Simulation summary

wurtzite indium(III) phosphide(10-10), 10.8 Å film by HSE06@PBE -> E_vac − E_CBM 3.90 eV; vs experimental value: InP (F-43m): electron affinity 4.4 eV (300 K)
trigonal Cd2HgSeTe2(11-20) (P3m1, trigonal), 9.0 Å film by PET-OMat-S+D3(BJ) (machine-learned potential) -> E_surf 0.31 J/m^2
C15 ZrMo2, manganese at the molybdenum position, 1 in 16 by AM05 -> electronic density of states near the Fermi level (within about 0.4 eV) 0.663 states/eV per atom
monoclinic YScInN3 (Cm, monoclinic), carbon at the nitrogen position (site 2 of 6), 1 in 12 by r2SCAN -> a 17.16 Å, b 3.340 Å, c-axis length 5.795 Å, ⟨d⟩ from the doped site to its 6 NNs 2.367 Å, volume change per atom 0.864 %
TiSn2S3Se3, 2D sheet by SevenNet-l3i5 (machine-learned potential) (remark: doubtful: the cell and its end members may not have kept one structure) -> mixing enthalpy ΔH_mix with respect to TiSSe and SnSSe in the same 2D structure 2.296 meV per atom
rhombohedral BeGeAs2(11-20) (R3m, rhombohedral), 3.8 Å film by PBE+rVV10L -> ionization energy 5.31 eV
gallium(III) nitride (GaN), (110)-cut slab, about 8 Å thick, with In for the outermost Ga by PBE -> mean nearest-neighbor separation 1.983 Å, vertical height h between the lowest and highest atoms 6.871 Å, distance from a substituted site to the nearest host atom in the film 2.073 Å
TiNbO4, (100) film, about 10 Å thick ({110} on the underlying tetragonal axes), with S for the outermost O by revPBE+U -> E_vac − EF 5.09 eV
rutile rhodium dioxide by PBE -> electronic density of states near the Fermi level (within about 0.4 eV) 0.594 states/eV per atom
orthorhombic NbTi3Si4 (Pmmm, orthorhombic), neutral niobium vacancy, 32-atom cell, from the pure elements by PBEsol (remark: doubtful: it includes the strain energy of another functional's geometry) -> energy of formation 1.96 eV
CoPdGe2 (P21), (001) surface, 14.6 Å film by LDA (remark: doubtful: it includes the strain energy of another functional's geometry) -> E_surf 1.10 J/m^2
WMoS2Te2 (P3m1), neutral Te vacancy (next to 3 Mo), 24-atom cell, from the pure elements by rev-vdW-DF2 -> energy of formation 2.20 eV
orthorhombic CuSn4(110) (Ccce, orthorhombic), 11.1 Å film by PBE (remark: doubtful) -> electronic density of states near the Fermi level (within about 0.2 eV) 0.454 states/eV per atom
calcite-type zinc carbonate by PBE+D3(BJ) -> average volume per atom 9.6 Å³/atom; vs experimental value: volume 9.39 Å³/atom (diffraction)
orthorhombic ordered YSc1.5AlIn0.5N4 (Pmm2, orthorhombic) by r2SCAN -> average volume per atom 11.7 Å³/atom
monoclinic Lu4S5O (C2, monoclinic), arsenic at the sulfur position (site 3 of 3), 20% As by AM05 -> cell spin magnetic moment 0.943 Bohr magnetons, max. atomic spin moment ms 0.284 Bohr magnetons
triclinic ordered Sn0.5Si0.25Ge0.25O2 (P1, triclinic) by revPBE -> electron effective mass 0.63 m_e
BiSbTe3, neutral bismuth antisite on the tellurium site (next to 2 Bi and 1 Sb) in a sheet, 20-atom cell by PBEsol (remark: doubtful) -> E_vac − EF 4.84 eV
orthorhombic ordered YSc1.5Al0.5InN4 (Pmm2, orthorhombic) by PET-OMat-S (machine-learned potential) -> average volume per atom 12.4 Å³/atom
monoclinic Li2FeCoO4(010) (C2/m, monoclinic), 5.6 Å film by PBE+U -> max. atomic spin moment ms 4.050 Bohr magnetons
rhombohedral InSbSe3 (R3m, rhombohedral), 2D sheet, 1 layer by r2SCAN+D4 (remark: doubtful) -> E_vac − E_CBM 5.06 eV
diiridium phosphide (Ir2P), (111)-cut slab, about 10 Å thick, with Co for the outermost Ir by r2SCAN -> electronic density of states near the Fermi level (within about 0.2 eV) 0.583 states/eV per atom, near-EF spin polarization -50.85 %, max. atomic spin moment ms 1.658 Bohr magnetons
rhombohedral Zr3Si3N8 (R3, rhombohedral), carbon at the nitrogen position (next to 3 Si), 1 in 16 by PBE0@PBE (remark: doubtful) -> calculated widest band gap in the vicinity of the Fermi level 2.709 eV
monoclinic ordered Ga0.5Al0.5P0.75As0.25 (Cm, monoclinic) by HSE06@PBE -> calculated band-gap energy 1.99 eV